Computed values

* SrMgB8 (space group Pmn2_1): DFT-PBE volume 9.9 Å³ per atom
* MgHgS2 (space group R3m), +3% biaxial strain in the (0001) plane: DFT-PBEsol volume 24.7 Å³ per atom
* Sn2Ge5Si (space group Pm), +4.5% [100] uniaxial strain: DFT-PBE volume 27.2 Å³ per atom
* KCrP2S7 (space group C2): PET-OMat-S (machine-learned potential) volume 25.1 Å³ per atom [expt.: volume 23.16 Å³/atom (diffraction)]
* gold: DFT-PBE volume 17.9 Å³ per atom [expt.: volume 16.88 Å³/atom (293 K, diffraction)]
* In2NP (space group P-6m2): PBE+D3(BJ) volume 24.3 Å³ per atom
* InGaN2 (space group P3m1), +1.2% [0001] uniaxial strain: GFN1-xTB (tight binding) volume 15.1 Å³ per atom
* WVS4 (space group P-6m2), +1% isotropic strain within the (0001) plane: PBE+D3(BJ) volume 17.3 Å³ per atom